Computed values

LiYSn (P6_3mc) by hybrid DFT (HSE06) → magnetic moment 0.00 μB per atom
Y3H2 (P6_3/mmc) by r2SCAN+rVV10 → ΔHf -0.47 eV atom⁻¹
Li2AlO2F (P-3m1) by DFT (r2SCAN) → ΔHf -3.04 eV atom⁻¹
LaYRu4 (F-43m) by DFT (r2SCAN) (remark: the magnetic order is undecided) → largest site-resolved magnetic moment 0.17 μB, μ_0M_s 0.06 T, unsigned degree of spin polarisation at EF 42 %, E(lowest non-FM order) − E(FM) 2 meV per magnetic atom
CuMnP2S6 (C2) by r2SCAN+rVV10 → theoretical density 3.14 g/cm^3, decomposition energy ΔEd (compound minus competing phases) 26 meV atom⁻¹, cohesive energy 3.78 eV atom⁻¹
pirquitasite (silver zinc tin sulfide) (I-4) by DFT (r2SCAN) → ΔHf -0.50 eV atom⁻¹
β-lithium gallium oxide by a fit to the RPA's screening (on r2SCAN's bands) → inverse range of the dielectric screening 1.37 Å⁻¹
Ti2FeC (I4mm) by DFT-PBE → magnetic moment 0.00 μB per atom
D022 NbNi3, compare: structure by RPBE → volume calculated with the RPBE functional 12.69 Å³/atom, E_form (GGA-RPBE) -0.293 eV atom⁻¹ [observed: volume = 12.14 Å³/atom (diffraction); NbNi3 (δ): formation enthalpy = -130 kJ/mol]
Hg3GeF6 (R-3) by hybrid DFT (HSE06) → calculated min. direct gap 3.37 eV
IrSnAs (F-43m), element: Sn by PBEsol, harmonic → lowest non-acoustic phonon frequency at Γ using the PBEsol functional (negative values denote imaginary modes) 138 cm⁻¹, highest Γ-point phonon frequency without LO-TO splitting (PBEsol) 175 cm⁻¹, lowest phonon frequency at cell-doubling q-points (PBEsol, negative if imaginary) 52 cm⁻¹, largest imaginary phonon frequency from PBEsol (shown as negative, 0 if none) 0 cm⁻¹, maximum phonon frequency (PBEsol) 200 cm⁻¹, centroid of the PBEsol phonon density of states 130 cm⁻¹
SiAsCl2 (C2/m) by the Bethe-Salpeter equation (on r2SCAN's bands) → Eb^BSE (lowest singlet exciton) 0.730 eV, energy separation from S1 to the first bright excitonic state 327 meV, total oscillator strength density of the lowest-lying bright exciton 0.21 per nm³, oscillator strength of the first bright exciton along its strongest polarization direction 0.6 per nm³
defect chalcopyrite cadmium indium telluride by G0W0 from r2SCAN → G0W0-corrected r2SCAN minimum direct band gap 1.87 eV, minimum direct gap minus fundamental gap from G0W0 on top of r2SCAN 0.00 eV [observed: smallest direct gap = 1.25 eV (293 K, unpolarized, optical absorption)]
Cs2NiCl6 (Fm-3m) by r2SCAN+rVV10 → V/N 28.1 Å³/atom
thorium dichloride (P-3m1) by rev-vdW-DF2 → magnetic moment 0.00 μB per atom
Cd4B6O13 (I-43m), temperature: 300 by Boltzmann equation in r2SCAN → average phonon broadening relative to mode frequency at 300 K from the BTE with the r2SCAN functional 1.3 %